Simulation summary

Q: What does DFT-r2SCAN give for HfZrN (hafnium zirconium nitride) (#10)?
A: The E_form is -1.36 eV atom⁻¹.

Q: What does DFT-PBEsol give for Hf2Zr2C3S (#65) (1 + 1 superlattice)?
A: The E_form is -1.11 eV atom⁻¹.

Task: estimate the DFT-PBEsol result for wolframite-type ScNbO4 (P2/c).
Answer: E_form -3.20 eV atom⁻¹

Task: estimate the PET-OMat-S+D3(BJ) (machine-learned potential) result for BiSeCl (#186).
Answer: E_form -0.79 eV atom⁻¹

Task: estimate the optPBE-vdW result for RhPb2 (Cmce) (remark: doubtful: it includes the strain energy of another functional's geometry).
Answer: E_form -0.03 eV atom⁻¹

Task: estimate the SevenNet-l3i5 (machine-learned potential) result for CdNiSn2N4 (cadmium nickel tin nitride) (#17) (2 + 2 superlattice).
Answer: E_form 0.33 eV atom⁻¹

Task: estimate the PET-OMAD-S (machine-learned potential) result for ordered CsTe0.5Se0.5S2 (#1).
Answer: E_form -0.57 eV atom⁻¹

Q: What does MACE-MPA-0 (machine-learned potential) give for LuTi2Ir2 (I4/mmm)?
A: The E_form is -0.81 eV atom⁻¹.

Q: What does DFT-r2SCAN give for intermetallic Ta2CoAgCu4 (#11) (2 + 2 superlattice)?
A: The E_form is 0.14 eV atom⁻¹.

Task: estimate the DFT (LDA) result for intermetallic Nb2NiPt (#25) (1 + 1 superlattice) (remark: doubtful: it includes the strain energy of another functional's geometry).
Answer: E_form -0.38 eV atom⁻¹

Q: What does DFT-r2SCAN give for MgCoPtSi2 (Amm2) (2 + 2 superlattice)?
A: The E_form is -0.44 eV atom⁻¹.

Task: estimate the DFT-r2SCAN result for SrCaVO3 (strontium calcium vanadium oxide) (#13) (2 + 2 superlattice) (remark: not the ground state).
Answer: E_form -2.72 eV atom⁻¹

Task: estimate the RPA@r2SCAN result for AgO (C2/m).
Answer: E_form -0.02 eV atom⁻¹
Measurements on AgO (P21/c) find a formation enthalpy of -12 kJ/mol (at 298 K).

Q: What does rev-vdW-DF2 give for intermetallic TiNbCo2Cu2 (#164) (remark: doubtful: it includes the strain energy of another functional's geometry)?
A: The E_form is -0.03 eV atom⁻¹.

Task: estimate the DFT-PBEsol result for SrY2Se2S2 (#3) (2 + 2 superlattice).
Answer: E_form -2.04 eV atom⁻¹

Task: estimate the RPA@r2SCAN result for AgPtB (silver platinum boride) (#187) (2 + 2 superlattice).
Answer: E_form 0.32 eV atom⁻¹

Q: What does DFT-r2SCAN give for Zn2VS4 (zinc vanadium sulfide) (#82)?
A: The E_form is -0.86 eV atom⁻¹.

Q: What does DFT-PBEsol give for Sc2Pt2Pd2ZnCd (P-4m2) (2 + 2 superlattice)?
A: The E_form is -0.85 eV atom⁻¹.

Q: What does DFT-r2SCAN give for YAgO2 (P63/mmc)?
A: The E_form is -2.54 eV atom⁻¹.

Q: What does DFT-r2SCAN give for intermetallic MnAg4ZnAl2 (#123) (remark: doubtful: it includes the strain energy of another functional's geometry)?
A: The E_form is -0.02 eV atom⁻¹.

Q: What does DFT (LDA) give for intermetallic V2FeRu (#123) (1 + 1 superlattice) (remark: doubtful: it includes the strain energy of another functional's geometry)?
A: The E_form is -0.17 eV atom⁻¹.

Q: What does DFT-HSE06 give for ScZrP2 (scandium zirconium phosphide) (#166) (remark: doubtful: it includes the strain energy of another functional's geometry)?
A: The E_form is -1.62 eV atom⁻¹.

Task: estimate the DFT-HSE06 result for intermetallic Zr8Rh2FeNi (#89) (1 + 1 superlattice) (remark: doubtful: it includes the strain energy of another functional's geometry).
Answer: E_form -0.32 eV atom⁻¹

Q: What does DFT-PBEsol give for intermetallic Pt2Ag5Au5 (#47) (1 + 1 superlattice)?
A: The E_form is -0.03 eV atom⁻¹.